MoBiO$_4$ [Cmcm] | r2SCAN | calculated band-gap energy 0.00 eV
GaZn$_2$CuTe$_4$ [I-42m] | HSE06 | calculated band-gap energy 1.70 eV
LaAgZnAs2 [P2/m] | DD-RSH-CAM with spin-orbit coupling | calculated band-gap energy 0.34 eV
CoTeO$_4$ [P2$_1$/c] | HSE06 | calculated band-gap energy 2.15 eV [experiment: band gap 2.42 eV (dirutile-type monoclinic, optical absorption spectroscopy)]
zinc-blende AlP | GW (G₀W₀@HSE06) | calculated band-gap energy 2.85 eV [experiment: band gap 2.45 eV (300 K, indirect absorption edge)]
PdAg$_2$O$_2$ [Immm] | HSE06 with spin-orbit coupling | calculated band-gap energy 1.14 eV
Er$_2$O$_2$S [P-3m1] | HSE06 (remark: 4f levels left out) | calculated band-gap energy 4.13 eV
Cs$_2$SiH$_6$ [Fm-3m] | HSE06 | calculated band-gap energy 3.41 eV
Ba$_3$SiI$_2$ [Fddd] | HSE06 | calculated band-gap energy 0.58 eV
MgLiH$_3$ [R3c] | HSE06 | calculated band-gap energy 5.14 eV
Mg$_2$CaP$_2$ [P-3m1] | HSE06 | calculated band-gap energy 2.09 eV
PtLiH$_3$ [Cmcm] | HSE06 | calculated band-gap energy 0.00 eV
CaTeF$_6$ [Fm-3m] | HSE06 | calculated band-gap energy 5.75 eV
Zn$_2$Sb$_2$O$_7$ [Fd-3m] | HSE06 | calculated band-gap energy 3.16 eV
MoMgN$_2$ [P6$_3$/mmc] | HSE06 | calculated band-gap energy 1.22 eV
FeSb$_2$ [Pnnm] | HSE06 | calculated band-gap energy 0.00 eV [experiment: band gap 0.03 eV (single crystal, thermally activated resistivity)]
Rb2TeSe4 [C2/m] | HSE06 | calculated band-gap energy 1.66 eV
α-Ga2O3 [R-3c] | HSE06 | calculated band-gap energy 4.62 eV [experiment: band gap 5.1 eV (α, corundum)]
CuSrF$_4$ [I4/mcm] | r2SCAN | calculated band-gap energy 2.51 eV
MgCaF$_4$ [P2/c] | HSE06 | calculated band-gap energy 9.35 eV
Li(NH3)BH4 [Pnma] | DD-r2SCANH | calculated band-gap energy 9.88 eV
chalcopyrite NaPN$_2$ | HSE06 | calculated band-gap energy 6.16 eV
Cs2Mg2Te3 [C2/m] | HSE06 | calculated band-gap energy 2.53 eV
Ga$_3$K [I-4m2], start: r²SCAN | GW (G₀W₀@r2SCAN) | calculated band-gap energy 0.62 eV
Ni$_3$La$_2$P$_4$ [P-4m2] | r2SCAN | calculated band-gap energy 0.00 eV
GaO [Imm2] | r2SCAN | calculated band-gap energy 2.09 eV
Hg$_3$MgS$_4$ [P-43m] | HSE06 | calculated band-gap energy 1.37 eV
LiSbSe$_2$ [R-3m] | r2SCAN | calculated band-gap energy 0.88 eV
marcasite-type OsAs$_2$ | GW (G₀W₀@r2SCAN) | calculated band-gap energy 1.01 eV [experiment: optical gap 0.9 eV (300 K, direct)]
RbPb2F5 [Immm] | r2SCAN+rVV10 | calculated band-gap energy 4.31 eV
SrMn4O8 [P21/c] | HSE06 | calculated band-gap energy 2.52 eV
NaInO2 [R-3m] | HSE06 | calculated band-gap energy 3.65 eV [experiment: band gap 3.9 eV (rhombohedral delafossite, powder, diffuse reflectance spectroscopy)]